Simulation summary

NaAgFe2O4 in P6_3/mmc by r2SCAN+U → total magnetic moment per atom 0.0 μ_B/atom
VP2S6 in Fdd2 by r2SCAN+rVV10 → total magnetic moment per atom 0.1 μ_B/atom
CoTcO3 in R3c by DFT (r2SCAN) → total magnetic moment per atom 0.0 μ_B/atom
CrIBr2 in P1 by r2SCAN+rVV10 → total magnetic moment per atom 0.8 μ_B/atom
bismuth copper oxytelluride in P4/nmm by r2SCAN+D4 → total magnetic moment per atom 0.0 μ_B/atom
U3NbSb5 in P6_3/mcm by r2SCAN+rVV10 → total magnetic moment per atom 0.4 μ_B/atom
RhTeI in P63mc by r2SCAN+rVV10 → total magnetic moment per atom 0.0 μ_B/atom
behoite (beryllium hydroxide) by DFT (r2SCAN) → total magnetic moment per atom 0.0 μ_B/atom
LiSrVO4 in I-4 by DFT (PBEsol) → total magnetic moment per atom 0.0 μ_B/atom
KRhF7 in C2/m by DFT (r2SCAN) → total magnetic moment per atom 0.3 μ_B/atom
Sr2Ir2CuSi3 in Amm2 by DFT (r2SCAN) → total magnetic moment per atom 0.0 μ_B/atom
K3Cu3MnF12 in P-1 by DFT (r2SCAN) → total magnetic moment per atom 0.0 μ_B/atom
HfTaFe3Be in P-3m1 by DFT (r2SCAN) → total magnetic moment per atom 0.0 μ_B/atom
PdPt8Pb in I4/mmm by DFT (r2SCAN) → total magnetic moment per atom 0.0 μ_B/atom
SrLa6Zr6F44 in R3 by PBE0 → total magnetic moment per atom 0.0 μ_B/atom
TaWB3 in Cmcm by DFT (PBE) → total magnetic moment per atom 0.0 μ_B/atom
Ca3PdBr4 in P-3m1 by r2SCAN+rVV10 → total magnetic moment per atom 0.0 μ_B/atom
AgV2O2F5 in I4/mmm by r2SCAN+rVV10 → total magnetic moment per atom 0.0 μ_B/atom
BaHgIn in Imm2 by DFT (r2SCAN) → total magnetic moment per atom 0.0 μ_B/atom
RbHgScF6 in Amm2 by r2SCAN+rVV10 → total magnetic moment per atom 0.0 μ_B/atom
KPb2AcO6 in Pmn2_1 by DFT (r2SCAN) → total magnetic moment per atom 0.0 μ_B/atom
Y3Mn4ZnAl in C2/m by r2SCAN+rVV10 → total magnetic moment per atom 0.7 μ_B/atom
CsVO2 in Pnma by PBE+U → total magnetic moment per atom 0.0 μ_B/atom
L12 LaPb3 in Pm-3m by DFT (r2SCAN) → total magnetic moment per atom 0.0 μ_B/atom
NaPt2Be in P63/mmc by r2SCAN+rVV10 → total magnetic moment per atom 0.0 μ_B/atom
KCu2Cl3 in Cmcm by DFT (r2SCAN) → total magnetic moment per atom 0.0 μ_B/atom
Sr2MoO4 in Immm by r2SCAN+U → total magnetic moment per atom 0.0 μ_B/atom
potassium iron trifluoride in R-3m by DFT (r2SCAN) → total magnetic moment per atom 0.0 μ_B/atom
perovskite YTiO3 in Pnma by r2SCAN+U → total magnetic moment per atom 0.2 μ_B/atom; vs measured: saturation moment per atom = 0.166 μB (single crystal)
Zr2GaC MAX phase by DFT (r2SCAN) → total magnetic moment per atom 0.0 μ_B/atom
LuCuS2 in P2_1/c by DFT (r2SCAN) → total magnetic moment per atom 0.0 μ_B/atom
AlBC in P2_1/m by DFT (PBE) → total magnetic moment per atom 0.0 μ_B/atom